Task: estimate the r²SCAN result for Ba$_{2}$SrPd (space group Pnma).
Answer: V/N 43.9 Å³ per atom

Q: What does r²SCAN give for Ba$_{7}$Sr$_{8}$NbO$_{16}$ (space group R$\bar{3}$m)?
A: The site magnetic moment (max.) is 1.45 μB, the saturation magnetization is 0.00 T and the energy advantage of parallel spin alignment over the best alternative arrangement is -35 meV per magnetic atom.

Task: estimate the GGA-PBEsol result for a beta-Ta(110) slab (space group P4$_{2}$/mnm).
Answer: work function 4.29 eV
In the lab, Ta (phase not stated) shows a work function of 4.8 eV (single crystal, (110) face, clean surface).

Task: estimate the r²SCAN result for an interstitial P atom in ordered NiGe$_{0.25}$Si$_{0.75}$ (space group P2$_{1}$/m).
Answer: relaxation volume Ω$_{rel}$ of an interstitial phosphorus atom 19.9 Å³ and difference in total cell magnetic moment (with minus without one interstitial P atom) 0.00 μB

Task: estimate the r²SCAN result for VCu2 (space group I4/mmm).
Answer: enthalpy of formation 0.06 eV/atom

Task: estimate the r²SCAN result for YHSe (space group P$\bar{6}$m2).
Answer: density ρ 5.61 g/cm^3, energy above the lowest-energy combination of other phases -89 meV/atom and cohesive energy 4.66 eV/atom

Task: estimate the r²SCAN result for YCr$_{2}$Si$_{2}$C (space group P4/mmm).
Answer: shear modulus of elasticity 106 GPa and E-modulus 258 GPa

Task: estimate the HSE result for CaMo$_{5}$O$_{8}$ (space group P2$_{1}$/c).
Answer: net magnetization 0.00 Bohr magnetons per atom

Task: estimate the r²SCAN result for a Sc$_{3}$Tl(111) slab (space group Pm$\bar{3}$m).
Answer: surface energy σ 1.14 J/m2

Task: estimate the r²SCAN result for Ba4YCuW2O12 (space group R-3m) (element: O).
Answer: energy to create one oxygen vacancy on a crystal facet 4.54 eV

Q: What does r²SCAN give for HfTi$_{5}$N$_{5}$ (space group C2/m)?
A: The density ρ is 6.84 g/cm^3, the energy above the lowest-energy combination of other phases is 37 meV/atom, the cohesive energy is 6.70 eV/atom and the electronic density of states at the Fermi level N(E$_{F}$) is 0.50 per eV per atom.

Task: estimate the r²SCAN+rVV10 result for HgCd3Te4 (space group P-4m2).
Answer: density ρ 6.28 g/cm^3, energy above the lowest-energy combination of other phases 3 meV/atom and cohesive energy 2.27 eV/atom

Task: estimate the r²SCAN result for TiReSi (space group P$\bar{6}$2m).
Answer: enthalpy of formation -0.79 eV/atom

Q: What does HSE06 with spin-orbit coupling where it matters, at 300 K give for PrTi$_{6}$Sb$_{7}$O$_{24}$ (space group P1) (remark: without spin-orbit coupling)?
A: The conduction-band DOS effective mass from HSE06 is 2.66 m_e.

Q: What does r²SCAN give for a Ti$_{6}$AlSb(211) slab (space group Pm$\bar{3}$)?
A: The work function is 3.62 eV.

Q: What does r²SCAN+U+rVV10 give for CrMo$_{7}$Br$_{16}$Cl$_{8}$ (space group Cm)?
A: The site magnetic moment (max.) is 2.75 μB, the saturation magnetization is 0.00 T and the energy advantage of parallel spin alignment over the best alternative arrangement is -116 meV per magnetic atom.

Q: What does r²SCAN give for BaAu$_{2}$Zn$_{3}$ (space group C2/m)?
A: The density ρ is 9.25 g/cm^3, the energy above the lowest-energy combination of other phases is 47 meV/atom, the cohesive energy is 2.64 eV/atom and the electronic density of states at the Fermi level N(E$_{F}$) is 0.33 per eV per atom.

Q: What does an estimate of Ce³⁺'s light (r²SCAN+U ΔSCF and a learned potential's force constants) give for triclinic CaFNaO10Si4Sr (space group P-1, #2) (site: Sr)?
A: The estimated Ce³⁺ Stokes shift is 0.25 eV and the estimated FWHM of each of the two Ce³⁺ emission bands at 300 K is 206 meV.

Task: estimate the r²SCAN result for Mg$_{2}$Te$_{3}$O$_{8}$ (space group C2/c).
Answer: V/N 14.6 Å³ per atom

Q: What does r²SCAN+rVV10 give for CdSnSbAs (space group I212121)?
A: The enthalpy of formation is -0.10 eV/atom.

Task: estimate the r²SCAN result for Bi6O5F8 (space group P21/c).
Answer: density ρ 8.77 g/cm^3, energy above the lowest-energy combination of other phases 34 meV/atom and cohesive energy 3.90 eV/atom

Q: What does r²SCAN+rVV10 give for the (02-21) surface of Al3O3N (space group R-3m)?
A: The surface energy σ is 2.42 J/m2.

Task: estimate the HSE result for SrCu$_{2}$Se$_{2}$ (space group Pnma).
Answer: calculated electronic band gap 1.52 eV

Task: estimate the r²SCAN result for Y$_{2}$Fe$_{2}$Co$_{15}$ (space group R$\bar{3}$m).
Answer: density ρ 8.08 g/cm^3, energy above the lowest-energy combination of other phases 18 meV/atom, cohesive energy 4.75 eV/atom and electronic density of states at the Fermi level N(E$_{F}$) 0.66 per eV per atom

Q: What does HSE give for Ba(IO$_{3}$)$_{2}$ (space group C2/c)?
A: The V/N is 19.1 Å³ per atom.

Q: What does PBE0 give for CuBe$_{2}$GaS$_{4}$ (space group I$\bar{4}$2m)?
A: The net magnetization is 0.00 Bohr magnetons per atom.

Q: What does r²SCAN, against HSE06's band edges give for Ni substituting for Zr in Zr$_{3}$O$_{3}$N$_{2}$ (space group Cmcm)?
A: The donor ionization energy is 2.76 eV, the acceptor CTL w.r.t. VBM is 1.32 eV and the depth ΔE of the deepest defect level from the closer of E$_{c}$ and E$_{v}$ is 1.85 eV.

Task: estimate the r²SCAN+rVV10 result for a HfTiInN(10$\bar{1}$1) slab (space group P$\bar{3}$m1).
Answer: work function 4.00 eV

Q: What does G0W0 from r²SCAN give for InS (space group Pnnm) (start: r²SCAN)?
A: The smallest direct energy gap from single-shot GW with r²SCAN orbitals and eigenvalues is 2.81 eV and the lowest direct bandgap relative to the fundamental bandgap (one-shot GW from r2SCAN) is 0.10 eV.
In experiments on InS (Pnnm), the smallest direct gap is 2.45 eV (single crystal, 290 K, electroreflectance).

Task: estimate the r²SCAN+rVV10 result for Li$_{2}$BaAs (space group P4/nmm).
Answer: net magnetization 0.00 Bohr magnetons per atom

Task: estimate the r²SCAN result for L12 HoAl$_{3}$ (remark: 4f moments left out).
Answer: net magnetization 0.00 Bohr magnetons per atom

Task: estimate the r²SCAN+rVV10 result for CaY$_{5}$Bi$_{6}$ (space group C2/m).
Answer: V/N 31.6 Å³ per atom